First-principles data

TlSi3As3 in P63/m, #176; r2SCAN+rVV10; calculated energy band gap: 0.36 eV
Na3TeF in Pm-3m, #221; HSE06; calculated energy band gap: 3.28 eV
MgS5Br4 in P1, #1; HSE06; calculated energy band gap: 2.68 eV
GdNaI4 in P2/m, #10; r2SCAN; calculated energy band gap: 2.38 eV
CuSn2As3 in Cc; r2SCAN+rVV10; calculated energy band gap: 0.00 eV
Na3SF in Im-3; HSE06; calculated energy band gap: 3.72 eV
RbTl3V2O7 in P3m1; HSE06; calculated energy band gap: 3.29 eV
CdSb2O6 in P321, #150; an optimally tuned hybrid with spin-orbit coupling; calculated energy band gap: 3.66 eV; vs measured: CdSb2O6 (P-31m): band gap = 3.48 eV (powder, diffuse reflectance)